Compound, Symmetry, Case, Functional, Remark, Result, measured
chromium gallium carbide MAX phase(10-10) surface, -, film 9.8 angstroms in thickness, DFT-r2SCAN, doubtful: it includes the strain energy of another functional's geometry, surface energy σ 2.14 J/m2, -
MgPbO3, R3c, "Cu substituting for Mg, 1 in 8", DFT-PBEsol, -, net μ_spin per cell 1.074 μB; largest on-site spin moment 0.683 μB, -
titanium tin sulfide (TiSnS4), -, "film, in (110) orientation,, thickness ≈ 8 Å, indices referred to the ordered cell", DFT-HSE06, -, theoretical band gap E_g 1.43 eV, -
monoclinic Al2GaIn5P6Sb2, Pm, -, SCAN, -, theoretical band gap E_g 0.00 eV, -
tetragonal antimony oxybromide, P4/nmm, -, PBE+D3(BJ), -, cell length a 3.809 Å; c lattice constant 8.198 Å, -
tetragonal GeHfO8Si2, I-4m2, -, SevenNet-l3i5 (machine-learned potential), -, average volume per atom 10.4 Å^3/atom, -
monoclinic NbSbSe4, P2/m, -, optB88-vdW, -, average DOS within approximately ±0.2 eV of the Fermi level 0.213 states/eV per atom, -
O1-nickel dioxide, P-3m1, "2D sheet, number of layers: 3", PBE+D3(BJ), -, ionization potential 7.99 eV, -
hexagonal zirconium titanium oxide (ZrTi5O6), P-6, -, DFT-PBE, -, density 5.379 g/cm^3; mean distance to the closest neighbouring atom 2.043 Å; cell length a 5.082 Å; c lattice constant 5.888 Å; mean Ti–neighbor distance (3 nearest neighbors) 2.077 Å; mean Zr–neighbor distance (3 nearest neighbors) 2.197 Å, -
TiVO4, P-421m, "(100) surface, 9.1 Å film", DFT-PBEsol, -, surface energy σ 0.71 J/m2, -
rhombohedral indium copper oxide (InCu3O2), R-3m, "Zn at the In position, sublattice concentration 1/4", PW91, doubtful: it includes the strain energy of another functional's geometry, substitutional energy 0.32 eV, -
hexagonal C2SiZr(10-10) surface, P63mc, film 8.5 angstroms in thickness, DFT-PBE, doubtful: it includes the strain energy of another functional's geometry, surface energy σ 1.14 J/m2, -
trigonal Pb6S5Se(10-10) surface, P-3m1, film 7.4 angstroms in thickness, DFT-PBE, -, surface energy σ 0.33 J/m2, -
orthorhombic tungsten ditelluride, Pmn21, "2D sheet, thickness 1 layer", r²SCAN+rVV10, -, cleavage energy 0.34 J/m2, -
cubic intermetallic TiNbRu2(110) surface, Fm-3m, film 6.6 angstroms in thickness, optB88-vdW, -, electron work function 4.35 eV, -
tetragonal GeSiW(110) surface, I4mm, film 4.6 angstroms in thickness, DFT-PBEsol, -, electron work function 4.56 eV, -
wurtzite mercury selenide(11-20) surface, P63mc, film 8.7 angstroms in thickness, DFT-PBE, -, ionization potential 5.41 eV, HgSe (F-43m): ionisation energy = 5.8 eV (photoelectric threshold)
tantalum tungsten molybdenum sulfide (TaWMoS6), -, "Br at the S position (next to 1 Ta and 2 W) in a sheet, sublattice concentration 1/30", DFT-PBEsol, -, average DOS within approximately ±0.4 eV of the Fermi level 0.289 states/eV per atom, -
γ-molybdenum monocarbide, -, -, DFT-PBE, -, average volume per atom 10.4 Å^3/atom, -
monoclinic aluminum tantalum niobium oxide (Al2TaNbO8), Cm, -, DFT-r2SCAN, -, theoretical widest band gap in the vicinity of the Fermi level 4.167 eV; theoretical E_LUMO − E_HOMO 4.167 eV, -
1T-SnSe2, P-3m1, "sheet, 3 layers", r²SCAN+rVV10, -, CBM depth below vacuum 5.34 eV, SnSe2 (P-3m1): electron affinity = 5.18 eV (n-type)
tetragonal intermetallic AgCuAl6, P4/mmm, "Zn at the Cu position, sublattice concentration 1/4", SevenNet-0 (machine-learned potential), -, substitutional energy 0.14 eV, -
orthorhombic molybdenum diphosphide(010) surface, Cmc21, film 22.3 angstroms in thickness, DFT-PBE, -, theoretical band gap E_g 0.00 eV, "bulk MoP2 (orthorhombic Cmc21): band gap = 0 eV (metallic, no gap)"
chalcopyrite copper gallium sulfide, I-42d, -, PET-MAD-S 1.6 (machine-learned potential), -, ΔH_f -0.74 eV/atom, -